First-principles data

Cs2LiInCl6 in P4/mmm by PBE → cell volume per atom 31 A^3/atom [experiment: Cs2LiInCl6 (R-3m): volume = 28.02 Å³/atom (diffraction)]
GeBr4 in P21/c, (001) biaxial strain, ε = +1.5% by CHGNet 0.3.0+D3(BJ) (machine-learned potential) → cell volume per atom 34 A^3/atom [experiment: unstrained GeBr4 (P21/c): volume = 34.68 Å³/atom (93 K, diffraction)]
Ga5PSb4 in P4/mmm by LDA → cell volume per atom 20 A^3/atom
TiSiO4 in F-43m by MACE-MPA-0 (machine-learned potential) → cell volume per atom 21 A^3/atom
Ga2AlPAs2 in P3m1 by GFN1-xTB (tight binding) → cell volume per atom 23 A^3/atom
YTaSe4 in P-4m2 by PBEsol → cell volume per atom 24 A^3/atom
Ta2NbCN2 in Cm, ordering with Cm symmetry, 56% of pairs unlike by PET-OMat-S (machine-learned potential) → cell volume per atom 12 A^3/atom
Fe5Co6Pt2Ni in P4mm, -1.5% uniaxial strain along [110] by PET-OMat-S (machine-learned potential) → cell volume per atom 12 A^3/atom